* GeBiSbTe₄ [R3m, no. 160], V_{Bi}⁰ defect, 28-atom supercell: r2SCAN+rVV10 calculated largest energy gap near the Fermi level 0.768 eV, calculated highest occupied to lowest unoccupied eigenvalue gap 0.000 eV [experimental value: undoped GeBiSbTe4 (trigonal, R-3m): band gap 0.2 eV]
* In₂Ga₂AlP₅ [Cm, no. 8]: PBE+D3 electron band mass 0.10 m₀
* MgZrN₂(10-10) [R-3m, no. 166], 3.7 Å thick film: GGA-PBE calculated energy band gap 0.46 eV
* ordered InP₀.₅As₀.₅, slab cut parallel to the (11-20) plane, parent-cubic {110} orientation, with a thickness of about 10 Å: RPBE work function 4.30 eV
* MnP-type PdSi(010) [Pnma, no. 62], 6.8 Å thick film: GGA-PBEsol electronic DOS in a window of about ±0.2 eV centered on the Fermi energy 0.319 states/eV per atom
* ordered InSe₀.₅S₀.₅ [Pmn2₁, no. 31]: r2SCAN+D3(BJ)-ATM calculated energy band gap 1.38 eV
* PdSeS(010) [P2₁/c, no. 14], 8.6 Å thick film: GGA-PBEsol work function 4.80 eV
* rock-salt ScAs [Fm-3m]: LAK electronic DOS in a window of about ±0.4 eV centered on the Fermi energy 0.097 states/eV per atom
* Yb [Fm-3m, no. 225], Ybᵢ⁰ defect, 27-atom host supercell, chemical potentials taken from the elemental phases: GGA-PBEsol ΔEf 2.84 eV
* D019 Mg₃Sn(0001), 5.2 Å thick film: GGA-PBEsol (remark: doubtful) electronic DOS in a window of about ±0.2 eV centered on the Fermi energy 0.556 states/eV per atom
* InGaS₃ [P1, no. 1], Sn_{In} defect (4-fold site), site fraction 1/6: PET-OMat-S (machine-learned potential) substitutional energy 0.83 eV
* Ba₆SiGeO₁₀ [I-42m, no. 121]: vdW-DF (remark: doubtful: it includes the strain energy of another functional's geometry) ΔHf -2.88 eV per atom
* PtHg₂GaPb₂ [R-3m, no. 166]: GGA-PBE (remark: without LO-TO splitting) maximum zone-center phonon frequency (no LO-TO splitting) 114 1/cm
* TaW₂Mo₂(100) [C2/m, no. 12], 12.9 Å thick film: GGA-PBEsol surface energy 3.77 J m⁻²
* Ti₂Ga [P6₃/mmc, no. 194]: GGA-PBEsol ΔHf -0.44 eV per atom [experimental value: formation enthalpy -117 kJ/mol, or -0.4042 eV/atom (powder, 298 K, direct synthesis calorimetry)]
* ordered Mg₀.₅Zn₀.₅Se(11-20) [P3m1, no. 156], 6.2 Å thick film: GGA-PBE calculated energy band gap 2.46 eV
* MgZnGe₂O₆ [R3, no. 146], V_{O}⁰ defect (4-fold site), 40-atom host supercell, chemical potentials taken from the elemental phases: MACE-MPA-0 (machine-learned potential) ΔEf 4.80 eV
* TiCoNiSi6 [I4mm], (100) surface, 3.7 Å film: GGA-PBE surface energy 1.33 J m⁻²
* alpha-MoSi₂(001) [I4/mmm, no. 139], 15.6 Å thick film: GGA-PBEsol work function 4.49 eV [experimental value: MoSi2 (I4/mmm): work function 4.5 eV (approximate mid-value of reported values)]
* YNbO₄ [P2₁, no. 4]: GGA-PBEsol lattice parameter a 5.158 angstrom, length of lattice vector b 5.177 angstrom, unit-cell parameter c 5.333 angstrom, volumetric mass density 5.788 g/cm^3, mean NN distance 2.016 angstrom, conventional unit-cell parameter β 98.01 degrees [experimental value: YNbO4 (C2/c): density 5.52 g/cm³]
* MnSb₂F₁₂ [P-1, no. 2], ultrathin sheet, layer number N = 1: r2SCAN+rVV10 conduction band minimum below the vacuum level 5.61 eV
* VMoN2 [P-6m2], (11-20) surface, 6.9 Å film: GGA-PBEsol electronic DOS in a window of about ±0.2 eV centered on the Fermi energy 0.561 states/eV per atom
* MnPS3 [C2/m]: rev-vdW-DF2 (remark: not the ground state) largest local spin magnetic moment μ_spin 4.210 μB [experimental value: ordered moment 4.43 μB (monoclinic layered, antiferromagnetic, for Mn, neutron powder diffraction)]
* Fe₅PtNi₄ [Pmmm, no. 47]: GGA-PBE total magnetic moment per atom 1.63 μB/atom